Calculated properties

| Compound | Symmetry | Case | measured | Theory | Remark | Ionization potential [eV] |
|---|---|---|---|---|---|---|
| BN | - | Si-on-B substitution in a sheet, on 1 of 16 sublattice sites | - | hybrid DFT (HSE06) | doubtful | 5.26 |
| In4P2AsSb | Cm | (010) surface, 8.6 Å film | - | DFT (PBE) | - | 4.85 |
| B3 AlP | - | (110) surface plane, 15.5 Å thick film | - | DFT (r2SCAN) | - | 5.96 |
| diamond-cubic Ge | Fd-3m | (001) surface, 21.3 Å film, hydrogen-capped | - | DFT (PBEsol) | - | 4.39 |
| GaAl₂As₃ | I4̄m2 | (100) surface plane, 6.0 Å thick film | - | DFT (r2SCAN) | - | 5.49 |
| α-PbO2-type TiO₂ | - | (001) surface plane, 9.8 Å thick film | TiO2 (P42/mnm): ionisation energy 7.36 eV (single crystal, (001) face, photoelectron spectroscopy) | DFT (PBEsol) | - | 7.01 |
| rock-salt PbS | - | (001) surface plane, 5.9 Å thick film | PbS (Fm-3m): ionisation energy 5 eV (photoemission threshold) | LAK | - | 4.64 |
| AsSbSTe₂ | R3m | two-dimensional crystal, 3 ML | - | PBE+D3(BJ) | doubtful | 4.60 |
| Bi₂STe₂ | - | two-dimensional crystal | - | DFT (PBE) | - | 4.69 |
| MgZnSe2 | - | (11-20) film, about 8 Å thick, with O for the outermost Se | - | DFT (PBE) | - | 5.70 |
| Al2SeS | - | neutral Se vacancy in a sheet, 36-atom cell | - | DFT (PBEsol) | doubtful | 5.63 |
| GaBAsSb | R3m | (112̄0) surface plane, 7.6 Å thick film | - | DFT (LDA) | - | 5.08 |
| GeSi₃C | Cm | (010) surface plane, 7.1 Å thick film | - | DFT (r2SCAN) | - | 5.02 |
| MoSSe | Pm | sheet, 2 layers | - | PBE+D3(BJ) | doubtful | 5.22 |
| BiSb₃Te₆ | Pm | two-dimensional crystal, 2 ML | - | HSEsol | - | 4.98 |
| InN | - | (112̄0) surface plane, 7.1 Å thick film | - | revPBE+D3(BJ) | - | 5.26 |
| ordered ZnS₀.₇₅Se₀.₂₅ | Cm | (010) surface plane, 7.8 Å thick film | - | DFT (LDA) | - | 6.27 |
| sinoite (Si₂N₂O) | - | (110) surface plane, 9.4 Å thick film | - | PBE+D4 | - | 6.68 |
| BaLiTeF | P4/nmm | (100) surface plane, 4.5 Å thick film | - | DFT (PBE) | - | 4.77 |
| NaLiSiH₆ | F4̄3m | (110) surface plane, 10.0 Å thick film | - | rSCAN | - | 5.06 |
| B1 SrTe | - | (110) surface plane, 18.7 Å thick film | - | r2SCAN+D4 | - | 4.31 |
| GeSiO4 | P-421m | (100) surface, 8.7 Å film | - | HSE06@PBE | - | 9.77 |
| Ta₂O₅ | Cmmm | (010) surface plane, 6.6 Å thick film | - | DFT (PBE) | - | 5.62 |
| ordered In₀.₅Ga₀.₅S₀.₅Se₀.₅ | R3m | two-dimensional crystal, number of layers: 1 | - | HSE06@PBE | - | 6.39 |